Calculated properties

| Crystal | Symmetry | Case | Theory | Result | measured |
|---|---|---|---|---|---|
| As4 Hg2 Pb1 Sn1 | No. 121 | - | DFT-r2SCAN | calculated density 7.263 g/cm3; mean nearest-neighbour (NN) spacing 2.657 Å; lattice parameter along the a axis 6.161 Å; lattice parameter c 12.37 Å; mean Pb-site bond distance (CN = 4) 2.757 Å | - |
| Cu1 Mg1 Pd1 Sc1 | No. 216 | - | BEEF-vdW | enthalpy of formation -0.5 eV/atom | - |
| Cd1 S1 | No. 136 | uniaxial strain ε = -2.4% along [110] | DFT-r2SCAN | volume 26 A^3/atom | unstrained Cd1 S1 (F-43m): volume = 24.81 Å³/atom (diffraction) |
| BiMoN3 | Cmcm | - | DFT-r2SCAN | directional harmonic mean hole mass ⟨1/m_h*⟩⁻¹ 0.936 m₀ | - |
| Al1 Ba1 Ga1 Se4 | No. 40 | - | DFT-r2SCAN | average high-frequency dielectric constant 5.005; direction-averaged n(0) 2.237 | - |
| BaSrHf3Se8 | Cm | on the lattice of BaSrHf3S8 | HLE17 | calculated direct gap E_g,dir 1.429 eV | - |
| Ga1 Ni2 Ti2 | No. 65 | - | DFT-r2SCAN | mean density of states in a window of roughly ±0.2 eV centred on E_F 0.827 states/eV per atom; orientationally averaged unscreened plasma frequency 4.356 eV; direction-averaged ρλ 9.643 10⁻¹⁶ Ω m² | - |
| Rb2BeCdAs2 | P-4m2 | - | MS2 | calculated band-gap energy 0.7 eV | - |